rSCAN run on orthorhombic ordered Ba0.75Sr0.25O (No. 65) (remark: doubtful: it includes the strain energy of another functional's geometry) finished: E_f = -2.83 eV per atom
BEEF-vdW run on inverse Heusler Mn2RuSn (No. 216), -1.5% biaxial strain in the (111) plane finished: calculated bandgap = 0.00 eV
WC run on trigonal CaZn2P2 (No. 164), +3% biaxial strain in the (0001) plane finished: calculated minimum direct band gap = 0.520 eV
HSE06+D3(BJ) run on 2H-NbS2 (No. 194), +6.75% shear strain between [1-100] and [0001] (remark: without LO-TO splitting) finished: highest optical phonon frequency at Γ = 444 cm^-1 [expt.: unstrained NbS2 (3-layer polytype, R3m): highest zone-centre phonon 450 cm⁻¹ (Raman spectroscopy)]